As1 Ga5 N4 [Imm2] by DFT-HSE06 => electronic density of states near the Fermi level (within about 0.2 eV) 0.030 states/eV per atom
tantalum [Im-3m], +2% strain applied along the [001] axis by DFT (LDA) => electronic density of states near the Fermi level (within about 0.2 eV) 1.310 states/eV per atom, Fermi-surface average of v_F 6.188 10⁵ m/s, energy relative to the unstrained structure 3.601 meV per atom, tension-positive uniaxial stress 3.371 GPa, intraband plasma frequency ω_p (isotropic average) 8.928 eV, ab-plane unscreened plasma frequency 9.024 eV; vs measured: unstrained Ta (Im-3m): plasma energy 7.2 eV (295 K, Drude fit), plasma energy 6.2 eV
Pt2 Rh1 Ta3 [P4/mmm] by WC => electronic density of states near the Fermi level (within about 0.2 eV) 0.645 states/eV per atom
Ir2 La2 Ni1 [Immm], (001) plane strained biaxially by +4.5%, remaining dimensions unchanged by DFT-HSE06 => electronic density of states near the Fermi level (within about 0.2 eV) 0.414 states/eV per atom, energy relative to the unstrained structure 65.16 meV per atom, avg. in-plane stress (+ = tension) 9.709 GPa
Au1 Pt1 Sr1 Zn1 [R3m] by DFT-HSE06 => electronic density of states near the Fermi level (within about 0.2 eV) 0.281 states/eV per atom, Fermi-surface average of v_F 8.098 10⁵ m/s
Nb3Rh [P4/mmm] by DFT-HSE06 => electronic density of states near the Fermi level (within about 0.2 eV) 0.578 states/eV per atom, Fermi-surface average of v_F 5.377 10⁵ m/s
In1 Pt2 Zn1 [Pmm2], +0.5% isotropic strain within the (010) plane by DFT-r2SCAN => electronic density of states near the Fermi level (within about 0.2 eV) 0.256 states/eV per atom, Fermi-surface average of v_F 11.08 10⁵ m/s, energy relative to the unstrained structure 0.581 meV per atom, avg. in-plane stress (+ = tension) 1.138 GPa
titanium monosilicide [Cmcm] by DFT-HSE06 => electronic density of states near the Fermi level (within about 0.2 eV) 0.224 states/eV per atom, Fermi-surface average of v_F 4.486 10⁵ m/s
In1 Mg1 Pt2 [P4/mmm] by DFT-HSE06 => electronic density of states near the Fermi level (within about 0.2 eV) 0.202 states/eV per atom, Fermi-surface average of v_F 11.84 10⁵ m/s, G_H 65.40 GPa, Hill-averaged Young's modulus 171.7 GPa, second-order elastic constant C11 213.9 GPa, second-order elastic constant C12 113.2 GPa
Ag1 Pt1 W1 [P4/nmm] by rev-vdW-DF2 => electronic density of states near the Fermi level (within about 0.2 eV) 0.411 states/eV per atom
Mo1 Ta3 [P4/nmm] by DFT-HSE06 => electronic density of states near the Fermi level (within about 0.2 eV) 0.934 states/eV per atom
Ru3 Ti4 W1 [P4/mmm] by mBEEF => electronic density of states near the Fermi level (within about 0.2 eV) 0.518 states/eV per atom